DFT results

Formula & Space group & Case & Method & Remark & Result & experiment \\
\hline
In2SnSe & I-42d & - & BEEF-vdW & - & formation energy per atom -0.21 eV per atom & - \\
AlB4N5 & Imm2 & at 12 GPa & GFN1-xTB (tight binding) & - & calculated energy gap 3.11 eV & - \\
SrCa2Tl2As4 & C2/m & - & GGA-PBEsol & without LO-TO splitting & highest Γ-point phonon frequency 203 cm⁻¹ & - \\
CoNiCuAl3 & P3m1 & - & r²SCAN+rVV10 & - & c-axis resistivity scaling figure of merit (ρ0λ) 14.76 10⁻¹⁶ Ω m² & - \\
Na2Hf2O5 & C2/m & uniaxial strain ∥ [100]: +1.5% & r²SCAN & - & longest O–neighbour distance in the first coordination sphere 2.625 Å & - \\
carbon dioxide phase I & - & at 4 gigapascals & rVV10 & without LO-TO splitting & highest Γ-point phonon frequency 2319 cm⁻¹ & CO2 (alpha-CO2 (cubic), Pa-3): highest zone-centre phonon = 2344 cm⁻¹ (film, 65 K, infrared transmission spectroscopy) \\
alpha-magnesium dihydride & - & at 4.5 gigapascals & PET-OMAD-S (machine-learned potential) & - & cell volume per atom 9.3 Å³ per atom & MgH2 (P42/mnm) at ambient pressure: volume = 10.27 Å³/atom (diffraction) \\
Ga2AlP2As & P-3m1 & - & PET-OMAD-S (machine-learned potential) & - & elastic constant C44 49.68 GPa; Poisson's ratio from the Hill-averaged bulk and shear moduli 0.306; longitudinal sound speed in the polycrystalline material 5.366 km/s; speed of sound (shear waves, polycrystal) 2.836 km/s; θD from elastic constants 366.9 K & - \\
Zn5Se2Te3 & I-4m2 & - & HSE & - & formation energy per atom -0.70 eV per atom & - \\
Li2MgGeS2Se2 & C2 & - & MS-PBEl & - & formation energy per atom -1.01 eV per atom & - \\
Ca3ZnO4 & Pm-3m & - & GGA-PBEsol & - & θD from elastic constants 624.9 K & - \\
Pb5C4Ge & I-4m2 & (001) in-plane biaxial strain of -0.5% & r²SCAN & - & cell volume per atom 21.1 Å³ per atom & - \\